Simulation summary

Task: estimate the MACE-MPA-0 (machine-learned potential) result for BPSO3 (P1).
Answer: volume 13 Å³/atom

Q: What does DFT-PBE give for gray tin (Sn)?
A: The volume is 37 Å³/atom.
Experiment gives it a volume of 34.19 Å³/atom (diffraction).

Q: What does PET-OMat-S+D3(BJ) (machine-learned potential) give for WMoS$_{4}$ (Pmma)?
A: The volume is 18 Å³/atom.

Task: estimate the PBE+D3+SOC result for KCl.
Answer: volume 33 Å³/atom
As measured, it has a volume of 31.15 Å³/atom (diffraction).

Task: estimate the DFT (LDA) result for YMoSe3 (P3m1).
Answer: volume 25 Å³/atom

Q: What does DFT (LDA) give for HgZnTe$_{2}$ (R3m)?
A: The volume is 31 Å³/atom.

Q: What does PET-MAD-S 1.6 (machine-learned potential) give for ordered NaAgSe0.25S0.25Te0.5 (I4mm, No. 107)?
A: The volume is 23 Å³/atom.

Task: estimate the DFT-PBEsol result for KSbS$_{2}$ (C2/c).
Answer: volume 29 Å³/atom